[r2SCAN meta-GGA] Rh3Ir (#221), +3% uniaxial strain along [001]: D_calc = 14.85 g/cm³, average nearest-neighbor distance = 2.672 Å, min. Ir–1NN distance = 2.672 Å, maximum distance from Ir to its first-shell neighbors = 2.724 Å, average Poisson strain = -0.839 %
[GGA-PBEsol] CuTaO3 (R-3): electron effective mass m* = 1.98 mₑ
[r2SCAN meta-GGA] In3GaN4 (R3m): ΔE_f = -0.2 eV per atom
[optB86b-vdW] Ca2ScC3 (#71): ΔE_f = 0.1 eV per atom
[HSE06 hybrid DFT] Cd3ZnTe4 (#38), -1.5% uniaxial strain along [100]: frequency of the lowest Γ-point optical mode (negative values denote imaginary frequencies) = 31.24 cm^-1
[SCAN+rVV10] AlBN2 (#115), -1.5% uniaxial strain along [100]: strain energy per atom = 3.364 meV/atom, axial stress under uniaxial loading (tensile positive) = -8.755 GPa
[r2SCAN meta-GGA] Y4Sc (I4/m): N(E) within ~0.2 eV of E_F = 1.711 states/eV per atom, free-carrier plasma energy averaged over all directions = 3.358 eV, bare in-plane plasma frequency ω_p,ab = 3.173 eV, unscreened plasma frequency along c = 3.699 eV, bulk resistivity × MFP, directional mean = 12.75 10⁻¹⁶ Ω m², in-plane ρ_0 × λ (⊥ c) = 14.23 10⁻¹⁶ Ω m²
[GGA-PBEsol] In3Ga2P4As (#44), -1.5% biaxial strain in the (001) plane: frequency of the lowest Γ-point optical mode (negative values denote imaginary frequencies) = 47.44 cm^-1
[PET-MAD-S 1.6 (machine-learned potential)] magnesium indium selenide (#121), +1.6% biaxial strain in the (110) plane (remark: without LO-TO splitting): ω_max(Γ) = 278 cm^-1
[RPA@r2SCAN] CdSnTeO6 (#149): ΔE_f = -1.5 eV per atom
[rVV10] 2H-tin(IV) sulfide: frequency of the lowest Γ-point optical mode (negative values denote imaginary frequencies) = 183.0 cm^-1, κ_L (⊥ c, 300 K) = 10.56 W m-1 K-1; vs experimental value: SnS2 (P-3m1): thermal conductivity = 3.45 W/(m K) (nanostructure, 16 nm, in the basal plane, 295 K, microfabricated thermoelectric measurement platform)
[GGA-PBEsol] Nb3MoRu2 (#65), -0.75% biaxial strain in the (001) plane: V/N = 16 Å3/atom
[r2SCAN meta-GGA] Si5C (#156), +0.8% biaxial strain in the (0001) plane: V/N = 17 Å3/atom
[GGA-PBEsol] Zr3NbPd8 (C2/m): calculated band gap = 0.0 eV
[GFN1-xTB (tight binding)] B3NP2 (#44), -3% uniaxial strain along [010]: V/N = 10 Å3/atom
[r2SCAN meta-GGA] Sr8RuIr3 (#221), -1% uniaxial strain along [111]: V/N = 31 Å3/atom
[r2SCAN+SOC] W6PtGa (Pm-3): ΔE_f = 0.0 eV per atom
[HSE06 hybrid DFT] YNi2P2 (#164): calculated band gap = 0.0 eV
[GGA-PBEsol] MgHf3C4 (#221): frequency of the lowest Γ-point optical mode (negative values denote imaginary frequencies) = 129.0 cm^-1
[MACE-MPA-0 (machine-learned potential)] TaMoAu2 (#47) (remark: without LO-TO splitting): ω_max(Γ) = 166 cm^-1
[HSE06 hybrid DFT] BaCuSn (P-6m2), on the lattice of BaAuSn: calculated band gap = 0.0 eV
[OFR2] YScAg (#107): calculated band gap = 0.0 eV
[MACE-MPA-0 (machine-learned potential)] SnGe3STe3 (#6): frequency of the lowest Γ-point optical mode (negative values denote imaginary frequencies) = 46.12 cm^-1
[r2SCAN meta-GGA] ZnHgO2 (#15) (remark: without LO-TO splitting): ω_max(Γ) = 615 cm^-1